First-principles data

r2SCAN+rVV10 gives SrMg3In2 [P6/mmm] a mean atomic volume of 27 Å^3/atom. DFT (r2SCAN) gives Pd8Zn2Sb [C2/m] a mean atomic volume of 15 Å^3/atom. DFT (r2SCAN) gives Dy2GaSi [Amm2] a mean atomic volume of 23 Å^3/atom. Measurements on Ba3V2O8 (R-3m) find a volume of 15.79 Å³/atom (diffraction). r2SCAN+U gives Ba3V2O8 [R-3m] a mean atomic volume of 16 Å^3/atom.